Sn2Si4CGe5 (space group P1) by r2SCAN → formation energy 0.18 eV/atom
Al2AsP (space group R3m) by GW (G₀W₀@PBE) → calculated band gap 2.03 eV
In3ScO6 (space group R3) by SevenNet-0 (machine-learned potential) → volume 13.0 Å³/atom
Ba2Sc4HfZrO12 (space group Pm), at 4 GPa by PBEsol → longest distance from Ba to its first shell of neighbours 2.787 Å, change in volume -2.289 %
lanthanum lutetium scandium oxide (La4LuSc3O12) (space group P-1) by PBEsol → calculated smallest direct gap 3.790 eV
Cd2Zn2S3Se (space group P3m1), +3.6% uniaxial strain along [1-100] by PET-OMat-S (machine-learned potential) → energy relative to the unstrained cell 5.428 meV/atom, uniaxial stress, positive in tension 2.001 GPa
ScB2N3 (space group R-3c) by LDA → calculated smallest direct gap 1.084 eV
tungsten molybdenum sulfide (WMo3S8) (space group P-6m2) by PET-OMAD-S+D3(BJ) (machine-learned potential) → formation energy -1.08 eV/atom
zirconium nitride (ZrN) (space group Fm-3m), at the lattice parameters of NbN by PBE (remark: without LO-TO splitting) → highest zone-center phonon frequency 592 cm-1
In4SbAs3 (space group P-43m) by PBEsol → formation energy -0.14 eV/atom
α-Ga2O3 (space group R-3c), +0.75% uniaxial strain parallel to [1-100] by HSE06@PBE → calculated smallest direct gap 4.549 eV; vs expt.: unstrained Ga2O3 (corundum, R-3c): smallest direct gap 5.32 eV
CuAlSb4O12 (space group P2/m) by PBE (remark: doubtful) → density of states within about 0.4 eV of the Fermi level 0.119 states/eV per atom, spin polarisation near the Fermi level -42.77 %
MgCuPCl (space group Pmm2), +0.75% uniaxial strain parallel to [100] by PBE → longest distance from P to its first shell of neighbours 2.503 Å, mean transverse strain -0.100 %
niobium oxide (Nb2O5) (space group Pbam) by PBE0@PBE → calculated band gap 5.19 eV; vs expt.: Nb2O5 (phase not stated): band gap 3.49 eV (approximate)
silver tantalum niobium oxide (Ag2TaNbO6) (space group R-3) by HSE06@PBE → calculated smallest direct gap 3.554 eV
GeSiO4 (space group Cmmm), +3% biaxial strain in the (001) plane by PBE → energy relative to the unstrained cell 16.32 meV/atom, mean in-plane stress, positive in tension 8.923 GPa
rubidium platinum fluoride (Rb2PtF6) (space group P-3m1), sheared by +0.75% between the [11-20] and [1-100] axes by PBE0@PBE → calculated band gap 5.50 eV
barium lanthanum iron oxide (BaLaFe2O6) (space group Fm-3m), ferromagnetic (111) planes stacked antiferromagnetically by LAK → calculated band gap 0.00 eV
In4GeO8 (space group C2/m) by revPBE+D3 (remark: doubtful) → hole mass (harmonic mean over directions) 4.767 m_e
InBPSb (space group Pmm2) by SevenNet-l3i5 (machine-learned potential) → lowest optical phonon at the zone centre (negative if imaginary) 69.39 cm⁻¹
cation-ordered wurtzite Zn3WN4, ε_biax = -2.4% in the (100) plane by PBEsol → lattice constant a 6.651 Å, lattice constant b 5.485 Å, lattice constant c 5.179 Å, density 7.664 g/cm³, mean distance to the nearest neighbour 1.918 Å, shortest distance from W to its first shell of neighbours 1.858 Å; vs expt.: Zn3WN4 (Pmn21): a = 6.56, b = 5.681, c = 5.324 Å (synchrotron powder XRD, on the paper's own axes)
platinum sulfide (PtS2), ultrathin sheet by HSE06 → calculated band gap 2.73 eV
SnSi3 (space group R3m) by PBEsol (remark: doubtful: the gap is so narrow that the bands may be crossed or inverted) → calculated smallest direct gap 0.325 eV
Al2NP (space group P-4m2) by PBE (remark: without LO-TO splitting) → highest zone-center phonon frequency 510 cm-1
GeSi2O6 (space group C2), +0.75% uniaxial strain parallel to [001] by HSE06@PBE → calculated smallest direct gap 6.670 eV
magnesium zinc tin oxide (MgZn3SnO6) (space group R3m), +0.5% uniaxial strain parallel to [1-100] by PBE → mean transverse strain -0.199 %
In2SbAs (space group P-4m2) by WC → lowest optical phonon at the zone centre (negative if imaginary) 33.55 cm⁻¹
Cd4SSeTe2 (space group Pm) by PBEsol → shortest distance from S to its first shell of neighbours 2.521 Å, longest distance from S to its first shell of neighbours 2.601 Å
GeSSe (space group P3m1) by PBE+D3(BJ) → bulk modulus 39 GPa
lead tin antimonide (PbSnSb2) (space group R3m) by optB88-vdW → density of states within about 0.2 eV of the Fermi level 0.524 states/eV per atom, mean Fermi velocity 9.285 10⁵ m/s
Na-Mg-V compound NaMg14V (space group P-6m2), ε_biax = -0.8% in the (0001) plane by PBEsol → volume 22.0 Å³/atom
rutile NiF2 (space group P4_2/mnm), (001) biaxial strain, ε_∥ = +1.6%, ε_⊥ = 0 by PBE+U → largest spin moment on one atom 1.774 μB; vs expt.: unstrained NiF2 (tetragonal, P42/mnm): ordered moment 2 μB (for Ni, 23 K)